Q: What does r2SCAN give for SrZnGeH2 in P3m1?
A: The mean atomic volume is 15.3 Å³/atom.

Q: What does r2SCAN give for rhombohedral MnKF4 in R-3?
A: The mean atomic volume is 15.1 Å³/atom.
Measurements on MnKF4 (P21/c) find a volume of 14.15 Å³/atom (293 K, diffraction).

Task: estimate the r2SCAN+U result for MnSO4 in Pmn21.
Answer: mean atomic volume 12.3 Å³/atom
As measured, MnSO4 (Cmcm) has a volume of 12.09 Å³/atom (diffraction).

Q: What does r2SCAN give for orthorhombic HfLu2O4S in Amm2?
A: The mean atomic volume is 13.8 Å³/atom.

Task: estimate the PBE result for orthorhombic OsRe in Pnma.
Answer: mean atomic volume 14.6 Å³/atom

Task: estimate the r2SCAN+rVV10 result for rhombohedral BiGdI6 in R-3.
Answer: mean atomic volume 41.5 Å³/atom

Task: estimate the r2SCAN result for hexagonal Be3CrSc2 in P6_3/mmc.
Answer: mean atomic volume 14.2 Å³/atom

Task: estimate the PBE result for Li2ZnB2 in P-6m2.
Answer: mean atomic volume 12.0 Å³/atom

Q: What does r2SCAN+rVV10 give for tetragonal LaTl9Te6 in I4/m?
A: The mean atomic volume is 33.1 Å³/atom.

Task: estimate the r2SCAN result for Na3NbS4 in P-43m.
Answer: mean atomic volume 41.0 Å³/atom

Q: What does HSE06 give for monoclinic TiCu2O3 in Cm?
A: The mean atomic volume is 11.8 Å³/atom.

Task: estimate the PBE result for orthorhombic LuB2C in Pbam.
Answer: mean atomic volume 10.2 Å³/atom

Q: What does r2SCAN give for cubic In3Au in Pm-3m?
A: The mean atomic volume is 25.0 Å³/atom.

Task: estimate the r2SCAN result for monoclinic AgCsSiCl6 in P2_1.
Answer: mean atomic volume 30.0 Å³/atom

Q: What does PBE give for BiRuBr in P63/m?
A: The mean atomic volume is 29.9 Å³/atom.

Q: What does HSEsol give for monoclinic BaCsBr3 in C2/m?
A: The mean atomic volume is 41.1 Å³/atom.

Q: What does r2SCAN give for cubic RhMnTi2 in Fm-3m?
A: The mean atomic volume is 13.8 Å³/atom.

Task: estimate the r2SCAN result for tetragonal ReW2N3 in P4/mmm.
Answer: mean atomic volume 11.3 Å³/atom

Task: estimate the r2SCAN result for NaNbF6 in Fm-3m.
Answer: mean atomic volume 18.2 Å³/atom

Q: What does r2SCAN give for triclinic CrO3H2 in P1?
A: The mean atomic volume is 7.8 Å³/atom.

Q: What does r2SCAN give for LiSi2BO6 in P1?
A: The mean atomic volume is 10.6 Å³/atom.
In experiments on LiSi2BO6 (P21), the volume is 11.12 Å³/atom (diffraction).

Q: What does r2SCAN+rVV10 give for cubic Hg4Pd in Im-3m (no spin)?
A: The mean atomic volume is 24.2 Å³/atom.

Q: What does r2SCAN+rVV10 give for orthorhombic GaZnAsTe in Pmm2?
A: The mean atomic volume is 25.1 Å³/atom.

Task: estimate the PBE result for trigonal MoCrCl6 in P-31m.
Answer: mean atomic volume 31.8 Å³/atom

Task: estimate the r2SCAN result for orthorhombic Mn6SiBC2 in Pmma.
Answer: mean atomic volume 10.3 Å³/atom

Task: estimate the r2SCAN+rVV10 result for antifluorite Mg2Si.
Answer: mean atomic volume 21.1 Å³/atom
Experiment gives it a volume of 21.34 Å³/atom (diffraction).

Q: What does r2SCAN+rVV10 give for monoclinic ZnPbRb2Br6 in C2/m?
A: The mean atomic volume is 31.7 Å³/atom.

Task: estimate the r2SCAN result for Sc2P3 in Pmn21.
Answer: mean atomic volume 18.6 Å³/atom

Task: estimate the r2SCAN+U result for monoclinic Mo2ZnLi2O5 in Cm.
Answer: mean atomic volume 10.6 Å³/atom

Q: What does r2SCAN+U give for rhombohedral MnPb2TeO6 in R3?
A: The mean atomic volume is 13.4 Å³/atom.

Task: estimate the r2SCAN+rVV10 result for Ag2SnTe2 in P63/mmc.
Answer: mean atomic volume 27.4 Å³/atom

Task: estimate the PBE result for B2 InPd.
Answer: mean atomic volume 18.1 Å³/atom